With LDA, we obtain for TiMoRu2 (space group P4/mmm) (+1.6% biaxial strain in the (100) plane, other dimensions held) a Fermi velocity averaged over the Fermi surface of 4.088 10⁵ m/s. With PBEsol, we obtain for PtCoNi2B4 (space group Pm) a theoretical electronic band gap of 0.00 eV. With HSE06, we obtain for Sc2Pt6B (space group Fm-3m) (remark: doubtful: the average over energy may be far from the value at the Fermi level itself, and can even change the other way) a N(E) within ~0.2 eV of EF of 0.602 states/eV per atom. Calculations on AlPS2Se2 (space group P1) with PBEsol yield a formation enthalpy of -0.47 eV atom⁻¹. Calculations on Cs2SnCl3Br (space group I4mm) with EV93 yield a conduction-band effective mass of 0.30 mₑ. Calculations on MoPd3Ni (space group C2/c) with PET-OMat-S (machine-learned potential) yield a K0 of 197 GPa. With HSE06+D3(BJ), we obtain for SbSe (space group Imm2) (under biaxial strain of -1.5% in the (010) plane) (remark: doubtful: the k-mesh, or the interpolation on it, may be too coarse) a N(E) within ~0.2 eV of EF of 0.035 states/eV per atom. With PBEsol, we obtain for Cs2TlRhF6 (space group Fm-3m) a formation enthalpy of -2.13 eV atom⁻¹. With PBEsol, we obtain for RbGeCl3 (space group R-3) a theoretical electronic band gap of 3.78 eV. Measurements on RbGeCl3 (P21/m) find an optical gap of 3.9 eV (powder, UV-visible absorption edge). With PET-OMat-S (machine-learned potential), we obtain for La3CuZrS7 (space group P6_3) an average volume per atom of 24.1 Å³ per atom. Calculations on BaBiSbO6 (space group P312) with r²SCAN (remark: doubtful: two programs disagree under PBEsol) yield a harmonic average of the effective mass of holes over crystal directions of 5.080 mₑ. With HSEsol, we obtain for Sc3Ag3Te2Se4 (space group C2/m) ([001]–[010] shear strain: +1.12%) a theoretical electronic band gap of 1.21 eV. Calculations on Mn2Fe2Pd3 (space group Imm2) with PBEsol (remark: doubtful) yield an average volume per atom of 12.7 Å³ per atom. With HSE06, we obtain for PdAg2Sn4 (space group C2/m) a N(E) within ~0.2 eV of EF of 0.303 states/eV per atom, a modulus of rigidity (Hill average) of 24.06 GPa, a polycrystalline Young's modulus (Hill) of 65.03 GPa, an isotropic Poisson ratio (VRH) of 0.351, a longitudinal wave velocity of the polycrystalline aggregate of 3.526 km s⁻¹ and a S-wave velocity of the polycrystalline material of 1.688 km s⁻¹. Calculations on HgZn4Se4Te (space group R3m) with r²SCAN yield a ρ_calc of 6.001 g/cc, a nearest-neighbor distance averaged over all atoms of 2.497 Å, a unit-cell parameter a of 4.116 Å, a c-axis length of 51.25 Å and an average Hg-site bond length (4 nearest neighbors) of 2.729 Å. Calculations on Co2Rh3Pt2 (space group C2/m) with PET-OMat-S (machine-learned potential) yield a min. optical phonon freq. at Γ (imag. as negative) of 108.1 cm-1. Calculations on Ir3Te4 (space group R-3m) with MACE-MPA-0 (machine-learned potential) (remark: doubtful: it includes the strain energy of another functional's geometry) yield a formation enthalpy of -0.09 eV atom⁻¹. Calculations on Ga5NAs3Sb (space group R3m) with PBEsol yield a N(E) within ~0.2 eV of EF of 0.088 states/eV per atom. Calculations on CoPtPd2 (space group I-4m2) with PET-OMat-S (machine-learned potential) (remark: without LO-TO splitting) yield a highest-frequency Γ mode without LO–TO splitting of 212 cm-1. With HSE06, we obtain for Sn3SiO8 (space group C222) an average volume per atom of 12.2 Å³ per atom. With BEEF-vdW, we obtain for V5Ru4Co (space group P4/mmm) a net magnetic moment μ of 0.32 Bohr magnetons per atom. Calculations on SrVAlS4 (space group P4/nbm) with PET-OMat-S (machine-learned potential) (remark: without LO-TO splitting) yield a highest-frequency Γ mode without LO–TO splitting of 466 cm-1. With optB86b-vdW, we obtain for V3Fe (space group Pm-3n) (at the lattice parameters of V3Rh) (remark: doubtful) a N(E) within ~0.2 eV of EF of 0.889 states/eV per atom. With r2SCAN+rVV10, we obtain for NiAg4Al5 (space group P3m1) a theoretical electronic band gap of 0.00 eV. Calculations on RbTiPO5 (space group Pna2_1) (at 2.5 GPa) with r²SCAN (remark: doubtful) yield a harmonic average of the effective mass of holes over crystal directions of 1.966 mₑ. Calculations on WPS5 (space group C2/c) with MACE-MPA-0 (machine-learned potential) yield a formation enthalpy of -0.16 eV atom⁻¹. With PBEsol, we obtain for ScIn3S6 (space group R-3) (+0.5% biaxial strain in the (10-10) plane) an E(ε) − E(0) of 0.348 meV per atom and a direction-averaged in-plane stress σip (positive for tension) of 0.570 GPa. With MACE-MPA-0 (machine-learned potential), we obtain for BaRhWO6 (space group P312) (remark: without LO-TO splitting) a highest-frequency Γ mode without LO–TO splitting of 705 cm-1. Calculations on Pb3Ge6C (space group R3m) with PBEsol yield a ρ_calc of 8.073 g/cc, a nearest-neighbor distance averaged over all atoms of 2.584 Å, a unit-cell parameter a of 3.236 Å, a c-axis length of 72.78 Å and an average distance from the Pb site to its first coordination shell of 3.065 Å. With HSE06, we obtain for CdIn2SiO6 (space group R-3) a theoretical electronic band gap of 2.83 eV. Calculations on scheelite-type PbWO4 ([001] axis strained uniaxially by +1%) with HSEsol yield a theoretical electronic band gap of 4.46 eV. Experimentally, unstrained PbWO4 (I41/a) has an optical gap of 4.2 eV (room-temperature reflectance maximum). Calculations on WTeO6 (space group P4/mmm) with HSE06 yield a theoretical electronic band gap of 0.94 eV.